First-principles data

Calculations on hexagonal-diamond Ge in P63/mmc (+0.75% biaxial strain in the (0001) plane) with SevenNet-l3i5 (machine-learned potential) (remark: without LO-TO splitting) yield a highest zone-center phonon frequency of 218 cm⁻¹. Measurements on unstrained Ge (4-layer polytype, P63/mmc) find a highest zone-centre phonon of 299 cm⁻¹ (powder, Raman).
With Stillinger-Weber (force field), we obtain for ZnCdSSe in No. 156 (remark: without LO-TO splitting) a highest zone-center phonon frequency of 425 cm⁻¹.
With PBEsol, we obtain for ZrSiS in No. 129 (uniaxial strain ε = +1.6% along [100]) (remark: without LO-TO splitting) a highest zone-center phonon frequency of 356 cm⁻¹. As measured, unstrained ZrSiS (tetragonal PbFCl-type, P4/nmm) has a highest zone-centre phonon of 347 cm⁻¹ (single crystal, 300 K, Raman spectroscopy).
Calculations on rock-salt CsCl in Fm-3m with PBE (remark: without LO-TO splitting) yield a highest zone-center phonon frequency of 88 cm⁻¹. Measurements on CsCl (Pm-3m) find a highest zone-centre phonon of 101 cm⁻¹ (film, far-infrared transmission).
With CHGNet 0.3.0 (machine-learned potential), we obtain for CuPt-ordered Ga$_{0.5}$Al$_{0.5}$As (+3% [0001] uniaxial strain, lateral dimensions fixed) (remark: without LO-TO splitting) a highest zone-center phonon frequency of 221 cm⁻¹.
Calculations on a 2D form of MoSe$_2$ (in-plane ε$_{xx}$ = ε$_{yy}$ = -0.5%) with GFN1-xTB (tight binding) (remark: without LO-TO splitting) yield a highest zone-center phonon frequency of 304 cm⁻¹.
With SevenNet-0 (machine-learned potential), we obtain for Ta$_2$MgO$_6$ in No. 65 (remark: without LO-TO splitting) a highest zone-center phonon frequency of 842 cm⁻¹.
With LDA, we obtain for ordered Si$_{0.5}$Ge$_{0.25}$Sn$_{0.25}$ in No. 25 (remark: without LO-TO splitting) a highest zone-center phonon frequency of 454 cm⁻¹.
With PET-MAD-S 1.6 (machine-learned potential), we obtain for ordered VSe$_{0.5}$S$_{0.5}$ in No. 44 (remark: without LO-TO splitting) a highest zone-center phonon frequency of 339 cm⁻¹.
Calculations on KCsH$_4$SO$_5$ in No. 8 with MACE-MPA-0 (machine-learned potential) (remark: without LO-TO splitting) yield a highest zone-center phonon frequency of 3206 cm⁻¹.
With PBE, we obtain for InN (uniaxial strain ε = +3% along [0001]) (remark: without LO-TO splitting) a highest zone-center phonon frequency of 524 cm⁻¹. In experiments on InN (F-43m), the highest zone-centre phonon is 457 cm⁻¹ (film, Raman scattering).
With PBEsol, we obtain for Au2S in Pn-3m (at 3 GPa) (remark: without LO-TO splitting) a highest zone-center phonon frequency of 430 cm⁻¹.